Calculated properties

BeZnGe₂As₄ [I4̄2m]; r2SCAN meta-GGA; shear elastic modulus: 51 GPa; Young's modulus E: 124 GPa
Zr₃Ge [P4₂/n], (211) facet; r2SCAN meta-GGA; WF: 3.99 eV
Cu2SeBr [I-42d]; HSE06+D3; formation energy per atom: -0.16 eV/atom
Co₂BeB₂ [P4/mbm]; r2SCAN meta-GGA; formation energy per atom: -0.28 eV/atom
zincblende aluminum monophosphide [F4̄3m]; HSE06+D3; calculated bandgap energy: 2.22 eV; vs experimental value: band gap 2.45 eV (zincblende, 298 K, indirect)
Sr₃LaNb₃O₁₂ [R3]; r2SCAN meta-GGA; calculated bandgap energy: 3.72 eV
Zr3TaC2N2 [R-3m]; r2SCAN meta-GGA; V/N: 12.0 A^3/atom
BiInSe₃ [R3m]; optB86b-vdW; magnetization M: 0.00 Bohr magnetons per atom
MnGe2 [I4/mcm]; r2SCAN meta-GGA; shear elastic modulus: 67 GPa; Young's modulus E: 160 GPa
Cd₅TeSe₄ [I4̄m2]; r2SCAN meta-GGA; calculated bandgap energy: 0.89 eV; vs experimental value: CdSe0.8Te0.2 (alloy, P63mc): band gap 1.56 eV (film, optical absorption)
Bi3OTe3 [P63/m]; HSE06 with spin-orbit coupling; HSE06 energy gap without minus with spin-orbit interaction: 0.00 eV
SrCa₃O₄ [Pm3̄m]; r2SCAN0; calculated bandgap energy: 6.11 eV